According to HSE06, orthorhombic Zn$_3$WN$_4$ [Pmn2$_1$, No. 31] has a theoretical E$_g$^dir of 4.08 eV.
According to r²SCAN+rVV10, Sm5Bi6 [P4/nmm] has a density of 9.39 g/cm³, a formation energy ΔE$_{cp}$ relative to the most competing phases of 39 meV per atom and a Fermi-level density of states of 0.32 per eV per atom.
At the r²SCAN+U level, CrF2 [Pbca] shows a mean atomic volume of 12.3 A^3/atom. Measurements on CrF2 (P21/c) find a volume of 12.96 Å³/atom (diffraction).
According to r²SCAN, tetragonal Ta$_8$O [I4/mmm, No. 139] has a formation energy per atom of -0.48 eV per atom.